crystal, space group, functional, remark, result, lab value
KSi2P3, C2/c, HSE06+D3, -, theoretical lowest direct bandgap 1.73 eV, -
rhombohedral B4C, R-3m, revTPSS, -, orientation-averaged shear modulus G 173 GPa; effective isotropic Young modulus Y 414 GPa; isotropic transverse contraction ratio 0.201; single-crystal elastic constant C11 501 GPa; single-crystal elastic constant C12 122 GPa; single-crystal elastic constant C13 75.8 GPa, "shear modulus 188 GPa (ceramic, hot pressed, 21.7 wt% C), Young's modulus 450 GPa, Poisson's ratio 0.207 (B4C type)"
chalcopyrite manganese germanium diphosphide, -, r2SCANh, -, volume per atom 20.9 Å³ per atom, -
monoclinic HfO2, P21/c, optB86b-vdW, -, theoretical lowest direct bandgap 4.08 eV, "smallest direct gap 5.61 eV (monoclinic, powder, 300 K, diffuse reflectance)"
TiNiSb, F-43m, r2SCANh, in its own antiferromagnetic order, net magnetic moment μ 0.00 μ_B/atom, -
hedenbergite (CaFeSi2O6), -, vdW-DF3-opt2, -, spin magnetic moment μ_S on the iron atom 3.39 Bohr magnetons, -
huntite-type YAB, -, PBE+D3, -, orientation-averaged shear modulus G 85.4 GPa; effective isotropic Young modulus Y 223 GPa; isotropic transverse contraction ratio 0.308; single-crystal elastic constant C11 395 GPa; single-crystal elastic constant C12 200 GPa; single-crystal elastic constant C13 94.0 GPa, "C11 404.7 GPa (295 K, ultrasonic pulse-echo), C12 211.4 GPa (295 K, ultrasonic pulse-echo), C13 97.5 GPa (295 K, ultrasonic pulse-echo)"
α-bismuth triborate, "C2, No. 5", SCAN, -, "lattice parameter along the a axis 7.140 Å; unit-cell edge length b 4.966 Å; c lattice constant 6.517 Å; ∠(a, c) 105.04 °", "a = 7.12, b = 4.995, c = 6.508 Å (four-circle X-ray diffraction, on the paper's own axes)"
defect chalcopyrite zinc thiogallate, "I-4, No. 82", revPBE+D3, -, heat of formation -0.78 eV per atom, -
B1 rubidium fluoride, -, vdW-DF-cx, -, orientation-averaged shear modulus G 14.3 GPa; effective isotropic Young modulus Y 36.3 GPa; isotropic transverse contraction ratio 0.270; single-crystal elastic constant C11 58.1 GPa; single-crystal elastic constant C12 10.4 GPa; single-crystal elastic constant C13 10.4 GPa, "shear modulus 13 GPa (rocksalt), Young's modulus 33.35 GPa (NaCl structure, polycrystal, 298 K, Voigt-Reuss-Hill average of single-crystal constants, from single-crystal elastic constants), Poisson's ratio 0.276 (298.15 K), C11 55.25 GPa (300 K), C12 13.95 GPa (NaCl structure, single crystal, 298 K, adiabatic, ultrasonic)"
rutile SnO2, P42/mnm, HSE06+D3, -, ion-clamped dielectric constant 3.84, "electronic permittivity 3.92 (rutile, low temperature)"
yttrium aluminum garnet (YAG), -, revPBE+D3, -, lattice parameter along the a axis 12.026 Å, a = 12.016 Å
ilmenite (iron(II) titanate), -, "B3LYP, Reuss's bound, as under hydrostatic pressure", -, B_0 154 GPa, bulk modulus 177 GPa (high-pressure X-ray diffraction)
D022 VAl3, I4/mmm, r2SCAN+D3, -, spin magnetic moment μ_S on the vanadium atom 0.00 Bohr magnetons, -
sodium trihydrogen selenite, "P2_1/c, No. 14", hybrid DFT (HSE06), -, heat of formation -1.03 eV per atom, "formation enthalpy -1316.6 kJ/mol (single crystal, 298.15 K, solution/reaction calorimetry)"
CdCl2-type NiCl2, R-3m, r2SCAN+D3, -, spin magnetic moment μ_S on the nickel atom 1.59 Bohr magnetons, ordered moment 2.11 μB (for Ni)